Calculated properties

1. tetragonal Eu2HgCd (I4/mmm, no. 139): SCAN calculated electronic band gap 0.00 eV
2. antifluorite dimagnesium germanide: PET-OMat-S (machine-learned potential) bulk modulus 51 GPa [lab value: bulk modulus 54.6 GPa (Voigt average from measured stiffnesses)]
3. rhombohedral Al2CS(11-20) surface (R3m, no. 160), 13.8 Å thick film: r²SCAN ionization potential 4.79 eV
4. monoclinic GeSi2N4 (Pm, no. 6), neutral vacant N site (VN) (site 3 of 8), 28-atom simulation cell: PBE+D3(BJ) (remark: doubtful) total spin magnetic moment of the cell 0.498 μB, maximum local spin moment 0.092 μB
5. orthorhombic CoRuNi3Si10 (Imm2, no. 44): PET-OMat-S (machine-learned potential) average volume per atom 13.5 Å³/atom
6. Ta2O5 (Cmmm), (010) surface, 13.0 Å film: PBEsol calculated electronic band gap 0.92 eV [lab value: Ta2O5 (phase not stated): band gap 4.0 eV (n-type)]
7. trigonal CoCuSn2 (P-3m1, no. 164): LDA DOS within ~0.2 eV of EF 0.661 states/eV per atom, average band velocity magnitude at EF 5.203 10⁵ m/s
8. orthorhombic strontium dichloride(1 0 0) surface (Pnnm, no. 58), 13.2 Å thick film: r²SCAN calculated minimum vertical band gap 5.748 eV [lab value: bulk SrCl2 (Fm-3m): band gap 7.5 eV (Cl K and L2)]
9. GaAlO3 (R3c): HSE06@PBE calculated minimum vertical band gap 5.763 eV [lab value: GaAlO3 (alloy, R-3c): band gap 6.45 eV (film, XPS energy-loss onset)]
10. orthorhombic ZrTiSi4(1 1 0) surface (F222, no. 22), 8.5 Å thick film: r²SCAN (remark: doubtful: it includes the strain energy of another functional's geometry) surface energy σ 2.06 J m⁻²
11. GaAlIn2O6 (Cm): PBE (remark: doubtful) directionally averaged hole effective mass (harmonic mean) 2.934 m_0
12. vacancy-ordered double perovskite cesium hexaiodoplatinate(IV), neutral native Pt interstitial (Pt_i), 36-atom supercell, elemental reference states: MACE-MPA-0 (machine-learned potential) formation enthalpy 0.46 eV
13. Sn4GeS3Te2 (R3m), (010) surface, 4.2 Å film: PBEsol mean distance to the closest neighbouring atom 2.647 Å, slab thickness d between the centres of the outermost atoms 2.334 Å, shortest interatomic distance 2.377 Å
14. Ti (Fm-3m), (001) surface, 18.3 Å film: revPBE DOS within ~0.2 eV of EF 1.969 states/eV per atom
15. wurtzite cadmium monosulfide, As replacing S (AsS), 1 of 24 replaced: LDA (remark: doubtful) total spin magnetic moment of the cell 0.000 μB, maximum local spin moment 0.000 μB
16. ilmenite-type LiAsO3 (R-3), neutral As vacancy, 40-atom cell: PBEsol total spin magnetic moment of the cell 5 μB, maximum local spin moment 0.397 μB
17. Ca2ZnN2 (I4/mmm), (100) surface, 8.9 Å film: LDA calculated electronic band gap 0.00 eV [lab value: bulk Ca2ZnN2 (crystalline Ca2ZnN2, I4/mmm): band gap 1.6 eV (powder)]
18. rhombohedral LiCrSSe(11-20) surface (R3m, no. 160), 3.6 Å thick film: PBE vacuum work function 4.77 eV
19. orthorhombic GaB2As3(1 0 0) surface (Imm2, no. 44), 3.6 Å thick film: PBE ionization potential 5.26 eV
20. hexagonal BaSn3 (P63/mmc, no. 194): PBE+D3(BJ) ΔEf -0.50 eV atom⁻¹ [lab value: formation enthalpy -189 kJ/mol (from Ba and grey Sn)]
21. B20 iron monosilicide, neutral vacant Fe site (VFe), Si-rich limit, 32-atom supercell: PBEsol formation enthalpy 0.16 eV
22. orthorhombic W3Ge2Si4(0 1 0) surface (Fmm2, no. 42), 13.9 Å thick film: PBE vacuum work function 4.33 eV
23. trigonal TaMoS3Se (P3m1, no. 156), neutral vacant S site (VS) (site 3 of 3), 24-atom supercell, elemental reference states: LDA (remark: doubtful: it includes the strain energy of another functional's geometry) formation enthalpy 3.11 eV
24. wolfram: MACE-MPA-0 (machine-learned potential) bulk modulus 368 GPa [lab value: bulk modulus 311 GPa (293 K)]